r²SCAN gives Co2YGe2 (space group I4/mmm, #139) a resistivity from phonons at 300 K (in the basal plane) of 22.53 μΩ cm, a resistivity from phonons at 300 K (along c) of 9.237 μΩ cm, an electron-phonon coupling constant λ of 0.183 and an electrons' mean free path at 300 K of 10.75 nm.

HSE gives PtTa7 (space group I4/mmm, #139) (under uniaxial strain of -1.5% in the [100] direction) a lowest optical phonon at the zone centre (negative if imaginary) of 97.19 cm⁻¹.

AM05 gives CdZn3TeSe3 (space group Pm) a formation energy of -0.57 eV/atom.

r²SCAN predicts that Rh2TaMg (space group P4/mmm, #123) has a lattice constant a of 3.083 Å, a lattice constant c of 6.566 Å, a density of 10.94 g/cm³ and a mean distance to the nearest neighbour of 2.709 Å.

DFT-LDA predicts that GaAl3Te2SeS (space group Cm, #8) has a formation energy of -0.56 eV/atom.

r²SCAN gives GeCu2O4 (space group C2/c, #15) (under uniaxial strain of -1.2% in the [100] direction) a largest spin moment on one atom of 0.687 μB, an energy relative to the unstrained cell of 1.283 meV/atom and a uniaxial stress, positive in tension of -3.142 GPa. In the lab, unstrained GeCu2O4 (I41/amd) shows an ordered moment of 0.89 μB (for Cu, 2 K, neutron powder diffraction).

r²SCAN predicts that B2 KH has a lattice constant a of 3.365 Å, a density of 1.747 g/cm³, a mean distance to the nearest neighbour of 2.915 Å, a shortest distance from H to its first shell of neighbours of 2.915 Å and a longest distance from H to its first shell of neighbours of 2.915 Å. As measured, KH (Fm-3m) has a density of 1.4 g/cm³.

PET-OMat-S (machine-learned potential) gives MgHg2Te3 (space group Imm2) (at 2 GPa) (remark: without LO-TO splitting) a highest zone-center phonon frequency of 257 cm-1.

HSE12s predicts that FeCd2Ag (space group P4/mmm) (+3% biaxial strain in the (001) plane) has a net magnetic moment of 0.82 μB/atom.

GGA-PBEsol gives Ga2Pd2Lu (space group I4/mmm, #139) (fixed LuPd2Si2 cell) a phonon-limited resistivity at 300 K of 24.1 μΩ cm.

GGA-PBEsol predicts that ZnHgMg2S4 (space group R3m, #160) has a volume of 22.4 Å³/atom.

PET-OMat-S+D3(BJ) (machine-learned potential) predicts that AlB4N5 (space group R3m, #160) ((0001) plane strained biaxially by +1%) has a volume of 6.9 Å³/atom.

DFT-LDA gives BiZnCu (space group F-43m, #216) a lowest optical phonon at the zone centre (negative if imaginary) of 96.68 cm⁻¹.

B1WC gives BiGaO3 (space group Pcca) (+1.5% biaxial strain in the (010) plane) a calculated smallest direct gap of 3.047 eV.

r²SCAN predicts that Sn7Ge6PbSi2 (space group Pm) has a formation energy of 0.11 eV/atom.

N12-SX predicts that chalcostibite CuSbS2 ((100) plane strained biaxially by +1.2%) has a calculated band gap of 1.50 eV. When unstrained CuSbS2 (Pnma) is measured, the band gap is 1.5 eV (approximate).